Ba2Ag2CoO2Se2 (I4/mmm): calculated and measured properties

Band gap: calculated: PBEsol+DMFT 1.60 eV; GW (G0W0@r²SCAN) 1.78 eV; PBEsol 0.00 eV; mBEEF 0.00 eV; rVV10 0.00 eV; N12 0.00 eV; r²SCAN+SOC 0.00 eV; LDA 0.00 eV; r2SCAN 1.20 eV | lab: 1.49 eV (optical)
Lattice constant c: calculated: r2SCAN 20.8 Å; PBEsol 21.06 Å | lab: 20.019 Å (298 K, time-of-flight powder neutron diffraction)
Volume: calculated: PBEsol 18.99 Å³/atom; PET-OMat-S (machine-learned potential) 20.63 Å³/atom; SevenNet-0 (machine-learned potential) 20.61 Å³/atom; r2SCAN 20.05 Å³/atom; SevenNet-l3i5 (machine-learned potential) 20.56 Å³/atom | lab: 19.85 Å³/atom (298 K, diffraction)
Lattice constant a: calculated: PBEsol 4.029 Å; r2SCAN 4.177 Å | lab: 4.215 Å (298 K, time-of-flight powder neutron diffraction); 4.223 Å (298 K, powder X-ray diffraction); 4.223 Å (298 K, diffraction)